Simulation summary

formula & symmetry & experiment & method & shear modulus [GPa] & elastic modulus [GPa] & Poisson's ratio & density [g/cm³] & B [GPa] & universal elastic anisotropy (A$_U$) \\
\hline
Rh$_5$In$_4$Ga & P4/mmm & - & r²SCAN & 68.2 & 181 & 0.33 & 10.9 & 178 & 0.78 \\
CaCo$_3$V$_4$O$_{12}$ & P1 & - & r²SCAN+U & 102 & 264 & 0.29 & 5.11 & 211 & 0.13 \\
FeNi$_4$Cu$_2$ & C2/m & - & r²SCAN & 79.9 & 211 & 0.32 & 9.05 & 195 & 1.5 \\
TaMoRhPt & Pmmm & - & r²SCAN & 145 & 371 & 0.28 & 15.6 & 279 & 1.0 \\
Ta$_4$ZnC$_2$P & P$\bar{6}$m2 & - & r²SCAN & 136 & 334 & 0.23 & 12.6 & 207 & 0.13 \\
ScRu2Sn & P4/mmm & - & r²SCAN & 89.6 & 231 & 0.29 & 9.39 & 184 & 0.05 \\
AlB2-type MgB$_2$ & P6/mmm & shear modulus 115.6 GPa (polycrystal, 295 K, resonant ultrasound spectroscopy), Young's modulus 273.5 GPa (ceramic, resonant ultrasound spectroscopy), Poisson's ratio 0.181 (ceramic, resonant ultrasound spectroscopy), density 2.57 g/cm³ (hexagonal, 298 K), bulk modulus 143.9 GPa (ceramic, resonant ultrasound spectroscopy) & r²SCAN & 128 & 300 & 0.17 & 2.66 & 149 & 1.1 \\
CsLaFeZr$_6$Cl$_{18}$ & P$\bar{3}$1c & - & r²SCAN+rVV10 & 10.9 & 28.0 & 0.28 & 3.45 & 21.3 & 0.17 \\
B$_8$O & Pm & - & r²SCAN & 199 & 457 & 0.15 & 2.57 & 216 & 0.13 \\
CaP$_4$O$_{11}$ & P2$_1$/c & - & r²SCAN & 21.8 & 52.9 & 0.21 & 2.32 & 27.4 & 0.97 \\
Cu$_2$ZnGeTeS$_3$ & Cm & - & r²SCAN & 33.2 & 86.5 & 0.30 & 4.96 & 72.9 & 0.83 \\
GaF3 & Cmcm & GaF3 (R-3c): bulk modulus 28 GPa (powder, angle-dispersive X-ray diffraction up to 10 GPa); GaF3 (rhombohedral, R-3c): density 4.47 g/cm³ & r²SCAN & 48.1 & 108 & 0.12 & 3.90 & 46.6 & 1.2 \\